As measured, BaSnO3 (Pm-3m) has a volume of 13.87 Å³/atom (diffraction). Within rigid-ion Morse (force field), cubic BaSnO<sub>3</sub> (Pm-3m, no. 221) is found to have an atomic volume of 14.0 Å³/atom.
CaAgGaSe<sub>2</sub>S (P1, no. 1) was studied in PET-OMat-S (machine-learned potential), where its atomic volume equals 25.2 Å³/atom.